Computed values

Crystal, Symmetry, System, expt., Method, Remark, Highest optical phonon frequency at Γ [cm^-1]
In₂Ga₂AsSb₃, "Pmm2, #25", -, -, SG4, without LO-TO splitting, 221
ZnCdSn₂P₃As, "P1, #1", "+2% biaxial strain parallel to (001), zero out-of-plane strain", -, DFT-PBEsol, without LO-TO splitting, 320
BaSrAg₂Ga₂, "P-3m1, #164", -, -, DFT-HSE06, without LO-TO splitting, 142
HfTa₂N, "P4/nmm, #129", -, -, DFT-PBEsol, without LO-TO splitting, 578
Ti3VCN3, Pmm2, -, -, SevenNet-l3i5 (machine-learned potential), without LO-TO splitting, 621
β-cristobalite SiO₂, "I-42d, #122", under uniaxial strain of +2% in the [110] direction, "unstrained SiO2 (rutile (stishovite), P42/mnm): highest zone-centre phonon = 967 cm⁻¹ (Raman scattering)", DFT-r2SCAN, without LO-TO splitting, 1146
CaTl₂SnSe₄, "I-42m, #121", -, -, MACE-MPA-0 (machine-learned potential), without LO-TO splitting, 210
SbNO, "Cc, #9", -, -, PET-OMat-S (machine-learned potential), without LO-TO splitting, 813
SnPbSi, "Imm2, #44", fixed SnGeSi cell, -, SevenNet-l3i5 (machine-learned potential), without LO-TO splitting, 530
Ga₅Al₂SbAs₆, "R3m, #160", under uniaxial strain of +1% in the [11-20] direction, -, DFT-r2SCAN, without LO-TO splitting, 378
Y₄Se₃SCl₄, "Fmm2, #42", shear strain of +0.75% between the [100] and [001] directions, -, r2SCAN+D3(BJ), without LO-TO splitting, 281
ScZrNi₂, "Fm-3m, #225", -, -, SevenNet-l3i5 (machine-learned potential), without LO-TO splitting, 205